DFT results

r2SCAN+rVV10 run on ε-tellurium tetraiodide finished: energy of formation = -0.12 eV per atom [measured: TeI4 (phase not stated): formation enthalpy -35.9 kJ/mol (298.15 K, heat of solution)]
SCAN run on rhodium silicide in P21/c, No. 14 finished: lattice constant a = 4.548 Å, lattice constant b = 4.561 Å, lattice constant c = 5.528 Å, cell angle β = 115.96 degrees [measured: a = 4.588, b = 4.568, c = 5.535 Å (on the paper's own axes)]
BEEF-vdW run on ThSi2-type barium digermanide finished: volume = 29.3 Å³ per atom [measured: volume 27.93 Å³/atom (diffraction)]
SCAN run on pyrite-type silicon diarsenide finished: volume = 18.2 Å³ per atom [measured: volume 18.21 Å³/atom (diffraction)]